Calculated properties

Q: What does PET-OMAD-S (machine-learned potential) give for orthorhombic Cd2Mg2S3Se (space group Cmmm, no. 65) (-1% biaxial strain in the (010) plane)?
A: The strain-induced change in total energy is 1.879 meV atom⁻¹ and the mean in-plane normal stress in the tension-positive convention is -1.591 GPa.

Q: What does LDA give for 1T-HfSe2 (space group P-3m1, no. 164) (-3% biaxial strain in the (0001) plane, other dimensions held)?
A: The lowest zone-center optical phonon frequency (negative if imaginary) is 115.7 cm⁻¹.

Q: What does PET-OMAD-S (machine-learned potential) give for tetragonal TiSnPb2O6 (space group P4/mmm, no. 123) (at 2 GPa)?
A: The mean atomic volume is 12.6 A^3/atom.

Q: What does PBE give for monoclinic TaSiC2 (space group Pm, no. 6) (-1.5% uniaxial strain along [001])?
A: The mean atomic volume is 12.3 A^3/atom.

Task: estimate the PBEsol result for monoclinic Ni6ScC2Te2 (space group Pm, no. 6).
Answer: mean atomic volume 14.3 A^3/atom

Task: estimate the LDA result for hexagonal close-packed Sn (remark: doubtful: it includes the strain energy of another functional's geometry).
Answer: energy difference ΔE relative to the diamond-type (A4) structure 24.39 meV atom⁻¹

Q: What does MS2 give for NiAs-type MnSb (space group P63/mmc, no. 194) (spins alternating (10-10) planes)?
A: The density of states within about 0.4 eV of the Fermi energy is 0.557 states/eV per atom and the largest single-site spin moment (m_max) is 3.109 μ_B.
Measurements on MnSb (P63/mmc) find an ordered moment of 3.3 μB (powder, for Mn, 293 K, form factor extrapolated to H = 0, neutron diffraction).

Task: estimate the GLLB-SC result for monoclinic SnHf3S8 (space group P2/m, no. 10).
Answer: calculated energy gap 1.24 eV

Q: What does PBE give for tetragonal Co2LaCeSi2 (space group P4mm, no. 99) (+0.5% biaxial strain in the (001) plane)?
A: The largest single-site spin moment (m_max) is 0.477 μ_B.

Q: What does PET-OMAD-S (machine-learned potential) give for trigonal Al4Ga2AsPSb4 (space group P3m1, no. 156) (-1.6% biaxial strain in the (0001) plane)?
A: The strain-induced change in total energy is 5.172 meV atom⁻¹ and the mean in-plane normal stress in the tension-positive convention is -1.990 GPa.

Task: estimate the PBEsol result for TaVO5 (space group I4mm) (remark: doubtful: the gap is so narrow that the bands may be crossed or inverted).
Answer: calculated direct band gap 0.139 eV

Task: estimate the HSE06@PBE result for MgZn2O3 (space group P3m1).
Answer: calculated direct band gap 3.102 eV
When MgZn2O3 (alloy, P63mc) is measured, the band gap is 3.99 eV (film, optical transmission).

Q: What does PBE give for BaPbSn2O6 (space group P4/mmm) (-0.5% uniaxial strain along [001])?
A: The strain-induced change in total energy is 0.280 meV atom⁻¹ and the uniaxial tensile stress (negative in compression) is -1.112 GPa.

Q: What does PBEsol give for tetragonal In (space group I41/amd, no. 141) (remark: doubtful)?
A: The mean atomic volume is 26.6 A^3/atom.
In experiments on In (I4/mmm), the volume is 26.02 Å³/atom (diffraction).

Q: What does r²SCAN+rVV10 give for rhombohedral PbSb2Te4 (space group R-3m, no. 166)?
A: The a is 4.368 Å, the length of lattice vector c is 42.39 Å, the ρ is 6.837 g cm⁻³, the average nearest-neighbor distance ⟨d_NN⟩ is 3.090 Å, the shortest Sb–neighbor distance in the first coordination shell is 3.011 Å and the longest Sb–X distance (X = first-shell neighbor) is 3.187 Å.
When it is measured, a = 4.351, c = 41.712 Å (trigonal).

Task: estimate the LDA result for monoclinic Ni2PdIrSi2Ge2 (space group Pm, no. 6) (remark: doubtful: it includes the strain energy of another functional's geometry).
Answer: formation energy from the elements -0.52 eV per atom

Task: estimate the r²SCAN result for half-Heusler AuMnSb (on the lattice of MnPtSb).
Answer: net magnetization 1.59 μ_B/atom

Task: estimate the r²SCAN+D3(BJ) result for monoclinic Si2CGe (space group Cm, no. 8) (remark: doubtful: it includes the strain energy of another functional's geometry).
Answer: formation energy from the elements 0.16 eV per atom

Q: What does GFN1-xTB (tight binding) give for monoclinic MoSnTi2S8 (space group C2/m, no. 12)?
A: The mean atomic volume is 18.9 A^3/atom.

Task: estimate the PBEsol result for tetragonal Pb3SSeTe (space group I4mm, no. 107).
Answer: ρ 8.116 g cm⁻³, average nearest-neighbor distance ⟨d_NN⟩ 2.937 Å, a 4.358 Å, length of lattice vector c 18.53 Å and d_avg (Pb site to first-shell neighbours) 3.066 Å

Task: estimate the AM05 result for cubic HfSiO4 (space group F-43m, no. 216) (on the lattice of TiSiO4).
Answer: calculated energy gap 5.51 eV
Experimentally, unstrained HfSiO4 (amorphous) has a band gap of 6.0 eV.

Q: What does LDA give for tetragonal SnS2 (space group I-42d, no. 122)?
A: The formation energy from the elements is -0.38 eV per atom.
In the lab, SnS2 (P-3m1) shows a formation enthalpy of -0.53049 eV/atom (298 K).

Q: What does PBEsol give for hexagonal Sn2NiFe (space group P6/mmm, no. 191) (at 12 GPa)?
A: The density of states within about 0.4 eV of the Fermi energy is 0.728 states/eV per atom, the spin polarisation of the electronic states near the Fermi level is -30.24 % and the largest single-site spin moment (m_max) is 1.497 μ_B.

Q: What does PBE give for a sheet of GeBi2S2Te2 (+0.8% uniaxial strain in its plane, at right angles to a shortest lattice vector) (remark: doubtful)?
A: The valence band maximum below the vacuum level is 5.63 eV.